| crystal | space group | functional | energy of formation [eV/atom] | experiment |
|---|---|---|---|---|
| NiLi2Si | P63/mmc | PBEsol | -0.29 | - |
| Au3CsS2 | P-3m1 | r2SCAN | -0.57 | - |
| CdF2·2H2O | C2/m | r2SCAN+D4 | -1.53 | - |
| Zr2NaN3 | Immm | PBEsol | -1.44 | - |
| Mo2B2TeSe5 | P3m1 | r2SCAN+D4 | -0.44 | - |
| AlMgGe | P4/nmm | r2SCAN | -0.06 | - |
| Ga3IrLi2 | P-3m1 | r2SCAN | -0.41 | - |
| chalcopyrite lithium gallium ditelluride | - | r2SCAN+rVV10 | -0.72 | - |
| KNaLi12S7 | I4mm | r2SCAN+rVV10 | -1.48 | - |
| O4-LiCoO2 | P63mc | r2SCAN+U | -1.66 | LiCoO2 (R-3m): formation enthalpy -678.1 kJ/mol, or -1.757 eV/atom (powder, 298 K, high-temperature oxide melt drop solution calorimetry) |
| BAsS4 | I-4 | r2SCAN | -0.20 | - |
| Be3Rh6LaSi | P-6m2 | r2SCAN | -0.60 | - |
| Ca4PdAs2 | Cmmm | r2SCAN+rVV10 | -0.89 | - |
| Na6CdO4 | P63mc | r2SCAN | -1.33 | - |
| KCsP3 | Fmmm | r2SCAN | -0.59 | - |
| MoSi2-type Al2Fe | I4/mmm | r2SCAN | -0.26 | Al2Fe (P-1): formation enthalpy -18.9 kcal/mol (298 K) |
| OsNiCaSi2 | I-4m2 | r2SCAN+rVV10 | -0.64 | - |
| cadmium monoantimonide | Immm | r2SCAN | 0.04 | CdSb (Pbca): formation enthalpy -14.4 kJ/mol (298 K) |
| ThRb2O3 | C2/m | HSE06 | -2.57 | - |
| WLi3NaO5 | P21 | r2SCAN | -2.29 | - |
| Sr2BaBr5Cl | Amm2 | r2SCAN | -2.52 | - |
| PtLiAs | F-43m | r2SCAN | -0.55 | - |
| thallium indium sulfide-III | - | r2SCAN | -0.70 | - |
| diantimony trisulfide | P21/m | PBEsol | -0.27 | Sb2S3 (Pnma): formation enthalpy -36 kcal/mol (298 K) |
| BaHSBr | R3m | r2SCAN+rVV10 | -1.59 | - |
| AgNbS2 | P63/mmc | r2SCAN+rVV10 | -0.88 | - |
| CuNbB4 | R-3m | r2SCAN | -0.27 | - |
| ZrHfH | Cmme | r2SCAN | -0.28 | - |
| BiPdTe | P213 | r2SCAN+rVV10 | -0.36 | - |
| LaTlF4 | P4/mmm | r2SCAN | -3.59 | - |
| W2KO6 | P4/mmm | r2SCAN | -2.34 | - |
| BiAc5S4 | I4/m | r2SCAN+rVV10 | -2.05 | - |